PBEsol predicts that TiNbRh2Pt2Zn2 [C222] has a bulk modulus of 226 GPa.
LDA gives CaCoMnGe2 [I-4m2] (remark: doubtful: it includes the strain energy of another functional's geometry) an energy of formation of -0.44 eV per atom.
HSE06 predicts that rock-salt cadmium monosulfide (+1% biaxial strain in the (001) plane) has a calculated band gap of 0.86 eV. Experiment gives unstrained CdS (phase not stated) a band gap of 2.4 eV (direct, bulk).
SevenNet-l3i5 (machine-learned potential) predicts that Sr2MnO4 [I4/mmm] (+2.4% biaxial strain in the (100) plane, other dimensions held) (remark: not the ground state) has a lowest optical phonon at the zone centre (negative if imaginary) of 98.82 cm⁻¹.
N12 gives BiSbO4 [I41/a] a mean electronic relative permittivity of 5.617, a long-wavelength refractive index (mean over directions) of 2.370 and a birefringence (extraordinary less ordinary index) of -0.036.
HSE06 predicts that columbium [Fddd] (at 3 GPa) has a volume of 17.9 Å³ per atom. Experiment gives Nb (Im-3m) at ambient pressure a volume of 18.56 Å³/atom (diffraction).
SevenNet-l3i5 (machine-learned potential) gives Hf6MoW2Pd3 [Cmmm] a volume of 18.3 Å³ per atom.
r²SCAN gives CaRh3SiGe [P-6m2] (remark: doubtful) a density of states within about 0.2 eV of the Fermi level of 0.278 states/eV per atom.
MS2 gives WMo2Mn [F-43m] a calculated band gap of 0.00 eV.
PBEsol predicts that SrPb5Te6 [C2/m] (at 4.5 GPa) (remark: without LO-TO splitting) has a top optical phonon of 149 cm⁻¹.
r²SCAN gives Zn2Ga2O5 [R3m] (+3% biaxial strain in the (10-10) plane) an energy relative to the unstrained cell of 13.95 meV/atom and a mean in-plane stress, positive in tension of 6.801 GPa.
r2SCAN0 predicts that stannite-type Cu2ZnGeTe4 has a calculated smallest direct gap of 1.228 eV.